{"compound": "Ba1 Fe1 P2 Pd1", "space_group": "#22", "system": "at the lattice parameters of BaFeNiP2", "method": "r²SCAN", "remark": "doubtful: the cells may be in different spin or electronic states, so their differences needn't come from the stated change", "K_0 [GPa]": 96}
{"compound": "Pt1 S4 Ti1", "space_group": "#109", "method": "r²SCAN", "near-Fermi-level density of states (DOS, window half-width ≈ 0.4 eV) [states/eV per atom]": 0.450}
{"compound": "Ga1 Mn1 Ni2", "space_group": "#123", "method": "HSE", "net spin moment [μ_B/atom]": 1.2, "experimental value": "Ga1 Mn1 Ni2 (Fm-3m): saturation moment per atom 1.05 μB"}
{"compound": "Cu1 O6 V2", "space_group": "#2", "method": "optB86b-vdW+U", "maximum spin magnetic moment on a single atom [Bohr magnetons]": 0.702, "experimental value": "ordered moment 0.72 μB (triclinic, for Cu, 0 K, powder neutron diffraction with NMR extrapolation)"}
{"compound": "P1 Sb2 Sc4 Se1", "space_group": "#123", "method": "GGA-PBEsol", "formation energy [eV/atom]": -1.2}
{"compound": "Cd1 S2 Se1 Zn2", "space_group": "#160", "method": "GGA-PBEsol", "unit-cell edge length a [angstrom]": 3.929, "cell parameter along the c axis [angstrom]": 29.58, "density ρ [g cm⁻³]": 4.867, "mean NN distance [angstrom]": 2.388}
{"compound": "Co2 Fe1 Ga3", "space_group": "#123", "method": "GGA-PBEsol", "near-Fermi-level density of states (DOS, window half-width ≈ 0.2 eV) [states/eV per atom]": 0.634, "spin polarization near E_F [%]": -24.59, "Voigt–Reuss–Hill shear modulus [GPa]": 97.39, "Young's modulus (Voigt–Reuss–Hill average) [GPa]": 251.7, "stiffness matrix element C11 [GPa]": 284.9, "stiffness matrix element C12 [GPa]": 167.7}
{"compound": "Lu1 Na1 O2", "space_group": "#141", "method": "r²SCAN", "formation energy [eV/atom]": -3.1}
{"compound": "Mn2 Sn2 Yb1", "space_group": "#139", "system": "at the lattice parameters of YbMn2Ge2", "method": "GGA-PBEsol", "remark": "4f moments left out", "net spin moment [μ_B/atom]": 0.8}
{"compound": "As1 Cr1 S4", "space_group": "#12", "system": "C2/m starting geometry (form 2)", "method": "PBEsol+SOC", "net spin moment [μ_B/atom]": 0.4}
{"compound": "Cu1 Na2 S4 Sb1", "space_group": "#38", "method": "r²SCAN", "unit-cell edge length a [angstrom]": 4.253, "b-axis lattice constant [angstrom]": 7.782, "cell parameter along the c axis [angstrom]": 12.14, "density ρ [g cm⁻³]": 2.972, "mean NN distance [angstrom]": 2.435, "distance from copper to the closest atom in its first coordination shell [angstrom]": 2.281}
{"compound": "Lu2 Na1 Nb1 O6", "space_group": "#146", "system": "R3 site ordering, fraction of unlike pairs = 25%", "method": "MS-B86bl", "remark": "doubtful: it includes the strain energy of another functional's geometry", "E − E(R3 order, 100% unlike pairs) [meV/atom]": 21.76}
{"compound": "In3Ga2P2Sb3", "space_group": "R3m", "method": "r²SCAN", "unit-cell edge length a [angstrom]": 4.331, "cell parameter along the c axis [angstrom]": 53.41, "density ρ [g cm⁻³]": 5.230, "mean NN distance [angstrom]": 2.613}
{"compound": "Ni1 S1 Si1", "space_group": "#29", "method": "HSE", "average volume per atom [Å³/atom]": 14}
{"compound": "Ag3 Pt4 Sn1", "space_group": "#139", "system": "under biaxial strain of -1.2% in the (110) plane", "method": "r²SCAN", "average volume per atom [Å³/atom]": 16}
{"compound": "I1 O4 Sb2 Yb1", "space_group": "#123", "method": "r²SCAN", "formation energy [eV/atom]": -1.9}
{"compound": "NbW", "space_group": "Cmmm", "method": "BLYP", "near-Fermi-level density of states (DOS, window half-width ≈ 0.4 eV) [states/eV per atom]": 0.714}
{"compound": "F3 P1", "space_group": "#186", "system": "under 4 GPa pressure", "method": "HSE12", "theoretical bandgap energy [eV]": 8.0}
{"compound": "Ir1 Ru5", "space_group": "#65", "system": "under 6 GPa pressure", "method": "r²SCAN", "unit-cell edge length a [angstrom]": 3.780, "b-axis lattice constant [angstrom]": 11.33, "cell parameter along the c axis [angstrom]": 3.778, "density ρ [g cm⁻³]": 14.32, "mean NN distance [angstrom]": 2.662, "distance from ruthenium to the closest atom in its first coordination shell [angstrom]": 2.656}
{"compound": "Al4 Cu1 Ru1", "space_group": "#12", "system": "under uniaxial strain of -3% in the [100] direction", "method": "r²SCAN", "near-Fermi-level density of states (DOS, window half-width ≈ 0.2 eV) [states/eV per atom]": 0.188, "energy difference ΔE with respect to the unstrained lattice [meV/atom]": 9.227, "uniaxial stress (tension positive) [GPa]": -7.086}
{"compound": "Pt1 Se6 Sn1 V1", "space_group": "#8", "system": "ferromagnetically ordered", "method": "HSE06+D3(BJ)", "theoretical bandgap energy [eV]": 0.0}
{"compound": "MnIr4CuGa2", "space_group": "P4/mmm", "method": "r²SCAN", "formation energy [eV/atom]": -0.4}
{"compound": "Hf1 Se6 Ti1 Zr1", "space_group": "#8", "method": "r2SCAN+rVV10", "average volume per atom [Å³/atom]": 24}
{"compound": "Co1 Ni2", "space_group": "#164", "method": "r²SCAN", "near-Fermi-level density of states (DOS, window half-width ≈ 0.2 eV) [states/eV per atom]": 1.017, "average Fermi velocity [10⁵ m/s]": 3.538, "spin polarization near E_F [%]": -74.16, "maximum spin magnetic moment on a single atom [Bohr magnetons]": 2.023}
{"compound": "Al3 As1 In1 Sb3", "space_group": "#25", "method": "PET-MAD-S 1.6 (machine-learned potential)", "average volume per atom [Å³/atom]": 29}
{"compound": "Pb4 S1 Se4 Sr1", "space_group": "#71", "system": "under biaxial strain of -1% in the (100) plane", "method": "PET-MAD-S 1.6 (machine-learned potential)", "average volume per atom [Å³/atom]": 29}
{"compound": "orthorhombic InVO4", "system": "under 15 GPa pressure", "method": "DSH", "theoretical smallest direct gap [eV]": 5.035}
{"compound": "Ag1 Au1 Br6 Na8", "space_group": "#71", "method": "GGA-PBEsol", "average volume per atom [Å³/atom]": 26}
{"compound": "H4 Pb1", "space_group": "#15", "method": "DD-r2SCANH", "theoretical bandgap energy [eV]": 6.1}
{"compound": "C9H5N", "space_group": "#2", "system": "under 1 GPa pressure", "method": "rVV10", "orientationally averaged effective hole mass (harmonic average) [m₀]": 2.579}
{"compound": "Au2 In1 Sn1", "space_group": "#160", "method": "LDA", "remark": "doubtful", "near-Fermi-level density of states (DOS, window half-width ≈ 0.4 eV) [states/eV per atom]": 0.382}
{"compound": "C4 Cl4 S3", "space_group": "#2", "method": "PBE0", "theoretical bandgap energy [eV]": 3.9}